First-principles data

* Nb4AsP3 (C2), ε_biax = +0.75% in the (001) plane: PET-OMat-S (machine-learned potential) (remark: without LO-TO splitting) highest-frequency Γ mode without LO–TO splitting 373 1/cm
* La2SSeH2 (P-3m1): r²SCAN (remark: without LO-TO splitting) highest-frequency Γ mode without LO–TO splitting 1017 1/cm
* Ca2CdZn3Se6 (P3m1): PBEsol (remark: without LO-TO splitting) highest-frequency Γ mode without LO–TO splitting 281 1/cm
* Mg2Cd2Se3Te (Cm): PET-OMAD-S (machine-learned potential) (remark: without LO-TO splitting) highest-frequency Γ mode without LO–TO splitting 246 1/cm
* NaLiSrBr4 (Cm), at 1 GPa: r²SCAN (remark: without LO-TO splitting) highest-frequency Γ mode without LO–TO splitting 296 1/cm
* Ta2O5 (Pmmn), -1% biaxial strain in the (001) plane: PBEsol (remark: without LO-TO splitting) highest-frequency Γ mode without LO–TO splitting 1024 1/cm
* Al3GaInN5 (Imm2), on the lattice of Sc3GaInN5: PBEsol (remark: without LO-TO splitting) highest-frequency Γ mode without LO–TO splitting 609 1/cm
* GeTiO4 (Cmmm): PBEsol (remark: without LO-TO splitting) highest-frequency Γ mode without LO–TO splitting 808 1/cm
* Cd5Se2Te3 (R3m): PBEsol (remark: without LO-TO splitting) highest-frequency Γ mode without LO–TO splitting 186 1/cm
* MgZr2Rh (P4mm), P = 6 GPa: PBEsol (remark: without LO-TO splitting) highest-frequency Γ mode without LO–TO splitting 311 1/cm
* alpha-Si3N4 (P31c), ε_biax = +1.5% in the (11-20) plane: r²SCAN (remark: without LO-TO splitting) highest-frequency Γ mode without LO–TO splitting 1016 1/cm [lab value: unstrained Si3N4 (P31c): highest zone-centre phonon = 1034 cm⁻¹ (powder, Raman spectroscopy at room temperature)]
* D03 Mg3Y (Fm-3m): PET-OMAD-S (machine-learned potential) (remark: without LO-TO splitting) highest-frequency Γ mode without LO–TO splitting 240 1/cm
* Tl2Au4SbBi (Fmmm): PET-MAD-S 1.6 (machine-learned potential) (remark: without LO-TO splitting) highest-frequency Γ mode without LO–TO splitting 107 1/cm
* InB4NAs4 (R3m), (10-10)-plane biaxial strain: +2.4%, cell clamped out of plane: PBEsol (remark: without LO-TO splitting) highest-frequency Γ mode without LO–TO splitting 884 1/cm
* As4Se3 (Pnma): HSE06+D3(BJ) (remark: without LO-TO splitting) highest-frequency Γ mode without LO–TO splitting 295 1/cm
* PdSiGe (Pmn2_1): PBEsol (remark: without LO-TO splitting) highest-frequency Γ mode without LO–TO splitting 380 1/cm
* Ba4N2HCl (R-3m), using the Sr4N2HCl cell parameters: r2SCAN+D3(BJ)-ATM (remark: without LO-TO splitting) highest-frequency Γ mode without LO–TO splitting 958 1/cm
* Au2SnGeTe4 (Fmm2): r²SCAN (remark: without LO-TO splitting) highest-frequency Γ mode without LO–TO splitting 216 1/cm
* Sr4Zn3HgAs4 (P1): PBEsol (remark: without LO-TO splitting) highest-frequency Γ mode without LO–TO splitting 193 1/cm
* CrRh3 (Pm-3m): r²SCAN (remark: without LO-TO splitting) highest-frequency Γ mode without LO–TO splitting 228 1/cm
* Au2Sn3In (P-6m2): SevenNet-l3i5 (machine-learned potential) (remark: without LO-TO splitting) highest-frequency Γ mode without LO–TO splitting 128 1/cm
* NbPt (Amm2), uniaxially strained by +1% along [001]: r²SCAN (remark: without LO-TO splitting) highest-frequency Γ mode without LO–TO splitting 208 1/cm
* NaAgCdGeSe4 (I-4): HSE06 (remark: without LO-TO splitting) highest-frequency Γ mode without LO–TO splitting 280 1/cm
* Ti2PtS4Se2 (C2/m): r2SCAN+D3(BJ) (remark: without LO-TO splitting) highest-frequency Γ mode without LO–TO splitting 367 1/cm